Calculated properties

compound, space group, system, experiment, functional, remark, result
Al₂GaPt₄Y, R3̄m, -, -, DFT-HSE06, -, average DOS within approximately ±0.4 eV of the Fermi level 0.204 states/eV per atom
Fe₂Ni₆Pd (001) surface, C2/m, slab thickness = 21.4 Å, -, DFT-PBEsol, -, total magnetic moment per atom 1.08 μB/atom
AlMoW₂, Ama2, "niobium incorporated on the molybdenum sublattice (NbMo), 1/8 substitution", -, PET-OMat-S (machine-learned potential), -, substitution energy 0.02 eV
Ag₂RhSr₄ (110) surface, C2/m, slab thickness = 4.4 Å, -, r2SCAN+rVV10, -, work function φ 2.40 eV
Al₃CuY₂ (112̄0) surface, P3m1, slab thickness = 6.6 Å, -, r2SCAN+D3(BJ)-ATM, -, specific surface energy 1.50 J/m²
O₄SrTe (010) surface, P2/c, slab thickness = 12.1 Å, -, HISS+SOC, -, E_vac − E_CBM 2.50 eV
MnRh6Pt, Pmmm, -, -, DFT-r2SCAN, -, average DOS within approximately ±0.4 eV of the Fermi level 1.278 states/eV per atom; largest local magnetic moment (spin contribution) 3.803 μ_B
CuH₂Ti₂ (100) surface, I4/mmm, slab thickness = 9.3 Å, -, DFT-r2SCAN, -, slab thickness between the outermost nuclei 8.407 angstrom; shortest interatomic distance 1.827 angstrom
AsBiSr (001) surface, Cmcm, slab thickness = 6.5 Å, -, DFT-PBEsol, -, work function φ 3.68 eV
gamma-GaSe, R3m, "molybdenum incorporated on the gallium sublattice (MoGa) (site 2 of 2), 1/14 substitution", -, MACE-MPA-0+D3(BJ) (machine-learned potential), -, substitution energy 2.63 eV
α-Cr (311) surface, -, slab thickness = 11.5 Å, "bulk Cr (Im-3m): band gap 0 eV (a metal, no gap)", DFT-r2SCAN, -, calculated energy gap 0.00 eV
Al₂CuPt₂Ti, P2/m, -, -, HSE03, -, average DOS within approximately ±0.4 eV of the Fermi level 0.344 states/eV per atom
Na₂SSeSr, C2/m, -, -, DFT-PBEsol, -, average volume per atom 25.7 Å³/atom
Mo₃Se₅Te₃V, Pm, -, -, r2SCAN-L, doubtful: it includes the strain energy of another functional's geometry, ΔEf -0.54 eV/atom
S₄TeZr, -, two-dimensional crystal, -, DFT-HSE06, -, E_vac − E_CBM 4.62 eV
BiO₄Ta (010) surface, Cm, slab thickness = 7.9 Å, -, DFT (LDA), -, ionisation energy 6.78 eV
Co3Si2, P-6m2, "neutral Si vacancy (8-fold site), 30-atom cell, Co-rich", -, DFT-r2SCAN, -, formation energy 2.58 eV
NiAs-type CoS, P63/mmc, "(10-10) surface, 5.7 Å film", -, r2SCAN+rVV10, -, average DOS within approximately ±0.2 eV of the Fermi level 0.955 states/eV per atom
Au₆Pd₂Ta, C2/m, -, -, DFT-PBEsol, -, average volume per atom 16.4 Å³/atom
Ge₇Ni₁₂Pt₂, P6̄, -, -, DFT (LDA), -, average DOS within approximately ±0.4 eV of the Fermi level 0.474 states/eV per atom
C₇Nb₃TaTi₃, R3m, "nitrogen incorporated on the carbon sublattice (NC) (site 5 of 7), dopant: N, 14.3%", -, vdW-DF, -, average DOS within approximately ±0.4 eV of the Fermi level 0.335 states/eV per atom
Ag₃CuPd₁₂, P4/mmm, "neutral silver antisite on the palladium site (AgPd) (site 5 of 5), supercell size: 32 atoms", -, DFT-PBEsol, -, average DOS within approximately ±0.4 eV of the Fermi level 0.929 states/eV per atom
Ga₂OSc₄, -, "(100) slab, with a thickness of about 8 Å, orientation given in the ordered crystal's own axes", -, r2SCAN-L, -, average DOS within approximately ±0.2 eV of the Fermi level 0.781 states/eV per atom
double perovskite La₂NiO₆Pt (010) surface, -, slab thickness = 8.5 Å, -, r2SCAN+rVV10, -, work function φ 5.28 eV